Simulation summary

Task: estimate the DFT (r2SCAN) result for Al7Co2Fe2 (C2/m).
Answer: lattice constant a 6.099 Å, unit-cell parameter b 7.551 Å, c lattice constant 6.450 Å, crystallographic density Dx 4.788 g/cm^3, average distance from each atom to its closest neighbor 2.412 Å and interaxial angle β in the conventional cell 102.3 deg

Task: estimate the DFT (r2SCAN) result for Au5Cu5Sn2 (P2).
Answer: lattice constant a 5.405 Å, unit-cell parameter b 4.711 Å, c lattice constant 7.489 Å, crystallographic density Dx 13.45 g/cm^3, average distance from each atom to its closest neighbor 2.708 Å and interaxial angle β in the conventional cell 94.26 deg

Q: What does r²SCAN+D3(BJ) give for C6H11NO5 (P1) (+1% [010] uniaxial strain)?
A: The lattice constant a is 5.377 Å, the unit-cell parameter b is 5.847 Å, the c lattice constant is 6.496 Å, the crystallographic density Dx is 1.608 g/cm^3, the average distance from each atom to its closest neighbor is 1.078 Å and the min. N–1NN distance is 1.035 Å.

Task: estimate the HSE06+D3 result for C14H8Fe2N6O4S4 (P-1) (P = 8 GPa).
Answer: lattice constant a 7.206 Å, unit-cell parameter b 7.882 Å, c lattice constant 7.858 Å, crystallographic density Dx 2.499 g/cm^3, average distance from each atom to its closest neighbor 1.253 Å and min. Fe–1NN distance 1.730 Å
Experiment gives C14H8Fe2N6O4S4 (P-1) a = 7.395, b = 8.274, c = 9.153 Å (single crystal, 273 K, single-crystal X-ray diffraction, on the paper's own axes).

Task: estimate the DFT (PBEsol) result for RuCo4Ni3 (Pmmm).
Answer: lattice constant a 3.512 Å, unit-cell parameter b 3.528 Å, c lattice constant 6.931 Å, crystallographic density Dx 9.917 g/cm^3 and average distance from each atom to its closest neighbor 2.451 Å

Q: What does DFT (PBEsol) give for Co13Rh3 (Cmm2) ((010) plane strained biaxially by +1%)?
A: The lattice constant a is 5.111 Å, the unit-cell parameter b is 8.002 Å, the c lattice constant is 8.760 Å, the crystallographic density Dx is 9.964 g/cm^3, the average distance from each atom to its closest neighbor is 2.462 Å and the min. Rh–1NN distance is 2.478 Å.

Q: What does DFT (r2SCAN) give for Ba5Hf4O13 (I4/mmm) (+1% [001] uniaxial strain)?
A: The lattice constant a is 4.154 Å, the c lattice constant is 38.82 Å, the crystallographic density Dx is 7.977 g/cm^3, the average distance from each atom to its closest neighbor is 2.255 Å, the min. Hf–1NN distance is 2.077 Å and the distance from hafnium to the furthest atom in its first coordination sphere is 2.125 Å.

Task: estimate the HSE06+D3 result for ClI3Ti (P63mc) (remark: doubtful: two programs disagree under rev-vdW-DF2).
Answer: lattice constant a 8.649 Å and c lattice constant 6.936 Å

Q: What does hybrid DFT (HSE06) give for Sr2MnWO6 (P21/c) (+1.6% biaxial strain in the (100) plane) (remark: not the ground state)?
A: The lattice constant a is 5.646 Å, the unit-cell parameter b is 5.783 Å, the c lattice constant is 9.959 Å, the crystallographic density Dx is 6.431 g/cm^3, the average distance from each atom to its closest neighbor is 2.066 Å and the min. W–1NN distance is 1.918 Å.
Measurements on Sr2MnWO6 (P21/c) find a = 5.68, b = 5.672 Å (295 K, neutron powder diffraction, on the paper's own axes). Measurements on unstrained Sr2MnWO6 (cubic, (NH4)3FeF6 type, Fm-3m) find a density of 6.59 g/cm³ (calculated from lattice constant).

Q: What does hybrid DFT (HSE06) give for Sc2Se2Te (Immm) ((001) plane strained biaxially by +0.5%)?
A: The lattice constant a is 3.990 Å, the unit-cell parameter b is 5.393 Å, the c lattice constant is 12.62 Å, the crystallographic density Dx is 4.593 g/cm^3, the average distance from each atom to its closest neighbor is 2.734 Å and the min. Te–1NN distance is 2.907 Å.

Task: estimate the DFT (r2SCAN) result for RbMgCrCl6 (P312) (no spin).
Answer: lattice constant a 6.260 Å, c lattice constant 7.379 Å, crystallographic density Dx 2.483 g/cm^3 and average distance from each atom to its closest neighbor 2.453 Å

Q: What does DFT (PBEsol) give for L12 FePd3?
A: The lattice constant a is 3.831 Å, the crystallographic density Dx is 11.07 g/cm^3, the average distance from each atom to its closest neighbor is 2.709 Å, the min. Pd–1NN distance is 2.709 Å and the distance from palladium to the furthest atom in its first coordination sphere is 2.709 Å.
As measured, it has a = 3.849 Å.

Task: estimate the DFT (r2SCAN) result for Pt2Cu3Al5 (P4/mmm) (+2.4% uniaxial strain along [110]).
Answer: lattice constant a 3.118 Å, c lattice constant 14.10 Å, crystallographic density Dx 8.675 g/cm^3, average distance from each atom to its closest neighbor 2.577 Å, min. Al–1NN distance 2.558 Å and distance from aluminum to the furthest atom in its first coordination sphere 3.118 Å

Task: estimate the DFT (r2SCAN) result for Ba4Pt2AuZn (P-6m2).
Answer: lattice constant a 4.666 Å, c lattice constant 16.76 Å, crystallographic density Dx 6.314 g/cm^3, average distance from each atom to its closest neighbor 3.025 Å, min. Au–1NN distance 2.694 Å and distance from gold to the furthest atom in its first coordination sphere 2.694 Å

Task: estimate the DFT (r2SCAN) result for Cd3S6Se2Zn5 (P3m1).
Answer: lattice constant a 3.967 Å, c lattice constant 26.34 Å, crystallographic density Dx 4.692 g/cm^3 and average distance from each atom to its closest neighbor 2.406 Å

Task: estimate the DFT (PBEsol) result for Co6Fe5Ga (Cmmm).
Answer: lattice constant a 3.973 Å, unit-cell parameter b 11.94 Å, c lattice constant 5.606 Å, crystallographic density Dx 8.775 g/cm^3, average distance from each atom to its closest neighbor 2.413 Å and min. Fe–1NN distance 2.401 Å

Task: estimate the DFT (r2SCAN) result for Fr8Pd4SbAs3 (Imm2).
Answer: lattice constant a 11.62 Å, unit-cell parameter b 14.32 Å, c lattice constant 7.668 Å, crystallographic density Dx 6.653 g/cm^3 and average distance from each atom to its closest neighbor 3.041 Å

Task: estimate the DFT (PBEsol) result for HgKS (C2/m).
Answer: lattice constant a 10.94 Å, unit-cell parameter b 4.251 Å, c lattice constant 7.222 Å, crystallographic density Dx 5.471 g/cm^3, average distance from each atom to its closest neighbor 2.824 Å and interaxial angle β in the conventional cell 100.7 deg

Task: estimate the hybrid DFT (HSE06) result for CsPo (Pbam).
Answer: lattice constant a 6.338 Å, unit-cell parameter b 11.90 Å, c lattice constant 5.218 Å, crystallographic density Dx 5.769 g/cm^3, average distance from each atom to its closest neighbor 3.440 Å and min. Po–1NN distance 2.980 Å

Task: estimate the DFT (PBEsol) result for SrCa4O5 (C2/m).
Answer: lattice constant a 11.38 Å, unit-cell parameter b 3.427 Å, c lattice constant 8.416 Å, crystallographic density Dx 3.812 g/cm^3, average distance from each atom to its closest neighbor 2.369 Å and interaxial angle β in the conventional cell 119.5 deg

Task: estimate the r²SCAN+D3(BJ) result for C8H32N4O16P4 (I-4).
Answer: lattice constant a 10.52 Å, c lattice constant 10.02 Å, crystallographic density Dx 1.690 g/cm^3, average distance from each atom to its closest neighbor 1.170 Å, min. N–1NN distance 1.033 Å and distance from nitrogen to the furthest atom in its first coordination sphere 1.042 Å
Experimentally, C8H32N4O16P4 (I-4) has a = 10.746, c = 10.071 Å (diffraction structure refinement).

Q: What does hybrid DFT (HSE06) give for CuGeLu3S7 (P63) (P = 5 GPa)?
A: The lattice constant a is 9.529 Å, the c lattice constant is 5.626 Å, the crystallographic density Dx is 6.647 g/cm^3, the average distance from each atom to its closest neighbor is 2.315 Å, the min. S–1NN distance is 2.158 Å and the distance from sulfur to the furthest atom in its first coordination sphere is 2.219 Å.

Task: estimate the DFT (r2SCAN) result for Ag3In (I4/mmm) (+0.8% [001] uniaxial strain).
Answer: lattice constant a 4.196 Å, c lattice constant 8.356 Å, crystallographic density Dx 9.898 g/cm^3, average distance from each atom to its closest neighbor 2.961 Å, min. In–1NN distance 2.961 Å and distance from indium to the furthest atom in its first coordination sphere 2.967 Å

Q: What does HSE06+D3 give for Al3Ga5SSe7 (P3m1)?
A: The lattice constant a is 3.729 Å, the c lattice constant is 32.89 Å, the crystallographic density Dx is 4.253 g/cm^3, the average distance from each atom to its closest neighbor is 2.436 Å, the min. Se–1NN distance is 2.435 Å and the distance from selenium to the furthest atom in its first coordination sphere is 2.453 Å.

Q: What does rVV10 give for C13H12N2O2 (P-1)?
A: The lattice constant a is 6.448 Å, the unit-cell parameter b is 8.817 Å, the c lattice constant is 10.62 Å, the crystallographic density Dx is 1.434 g/cm^3, the average distance from each atom to its closest neighbor is 1.159 Å and the min. H–1NN distance is 1.088 Å.
Measurements on it find a = 6.737, b = 9.515, c = 10.495 Å (single crystal, 298 K, single-crystal X-ray diffraction, on the paper's own axes).

Q: What does DFT (r2SCAN) give for MoRh8 (I4/mmm) ((001) plane strained biaxially by -3%)?
A: The lattice constant a is 7.861 Å, the c lattice constant is 3.928 Å, the crystallographic density Dx is 12.58 g/cm^3, the average distance from each atom to its closest neighbor is 2.589 Å, the min. Mo–1NN distance is 2.597 Å and the distance from molybdenum to the furthest atom in its first coordination sphere is 2.680 Å.

Q: What does hybrid DFT (HSE06) give for CdB2O4 (I4/m) (-3.6% uniaxial strain along [001])?
A: The lattice constant a is 6.050 Å, the c lattice constant is 3.904 Å, the crystallographic density Dx is 4.602 g/cm^3, the average distance from each atom to its closest neighbor is 1.572 Å, the min. B–1NN distance is 1.463 Å and the distance from boron to the furthest atom in its first coordination sphere is 1.463 Å.

Task: estimate the DFT (r2SCAN) result for Cr2HfN (Cmmm).
Answer: lattice constant a 4.359 Å, unit-cell parameter b 7.533 Å, c lattice constant 2.981 Å, crystallographic density Dx 10.06 g/cm^3 and average distance from each atom to its closest neighbor 2.027 Å

Task: estimate the r²SCAN+D3(BJ) result for Pt2Se5Te3Zr2 (P3m1) ((0001) plane strained biaxially by -1.2%).
Answer: lattice constant a 3.810 Å, c lattice constant 23.55 Å, crystallographic density Dx 7.572 g/cm^3, average distance from each atom to its closest neighbor 2.650 Å, min. Pt–1NN distance 2.552 Å and distance from platinum to the furthest atom in its first coordination sphere 2.635 Å

Q: What does r²SCAN+D3(BJ) give for Ga3In5Se8 (P3m1) (+2% [11-20] uniaxial strain)?
A: The lattice constant a is 3.919 Å, the c lattice constant is 33.19 Å, the crystallographic density Dx is 5.258 g/cm^3, the average distance from each atom to its closest neighbor is 2.568 Å, the min. Se–1NN distance is 2.500 Å and the distance from selenium to the furthest atom in its first coordination sphere is 2.629 Å.

Q: What does r²SCAN+D3(BJ) give for Sb4Te3 (R-3m) ((0001) plane strained biaxially by -1.5%)?
A: The lattice constant a is 4.235 Å, the c lattice constant is 85.72 Å, the crystallographic density Dx is 6.508 g/cm^3, the average distance from each atom to its closest neighbor is 2.984 Å, the min. Te–1NN distance is 2.982 Å and the distance from tellurium to the furthest atom in its first coordination sphere is 3.156 Å.
Experiment gives unstrained Sb4Te3 (R-3m) a = 4.275, c = 83.564 Å (293 K, diffraction).

Task: estimate the hybrid DFT (HSE06) result for huanzalaite (MgO4W) ((001) plane strained biaxially by +0.5%).
Answer: lattice constant a 4.713 Å, unit-cell parameter b 5.713 Å, c lattice constant 4.912 Å, crystallographic density Dx 6.835 g/cm^3, average distance from each atom to its closest neighbor 1.873 Å and min. W–1NN distance 1.790 Å
Experiment gives MgO4W (wolframite, P2/c) a = 4.689, b = 5.675, c = 4.928 Å (powder x-ray diffraction, on the paper's own axes). Experiment gives unstrained MgO4W (P2/c) a density of 6841 kg/m³.